DFT results

| Crystal | Space group | System | Method | Remark | Result | lab value |
|---|---|---|---|---|---|---|
| CoPd | R-3m | - | RPBE | doubtful: it includes the strain energy of another functional's geometry | energy relative to the P3m1 structure 36.83 meV/atom | - |
| As3 B2 Ga1 | Imm2 | - | DFT-PBE | - | hole mass (harmonic mean over directions) 0.200 m_e | - |
| L12 MnPt3 | Pm-3m | at 1.5 GPa | DFT (LDA) | - | density of states within about 0.2 eV of the Fermi level 0.906 states/eV per atom; mean Fermi velocity 3.728 10⁵ m/s; spin polarisation near the Fermi level 31.87 %; largest spin moment on one atom 3.665 μB | MnPt3 (Cu3Au type, Pm-3m) at ambient pressure: ordered moment 3.6 μB (for Mn, 77 K, atomically ordered) |
| GeO2 | Fm-3m | - | DFT-r2SCAN | - | volume 9.0 Å³/atom | GeO2 (P42/mnm): volume 9.20 Å³/atom (diffraction) |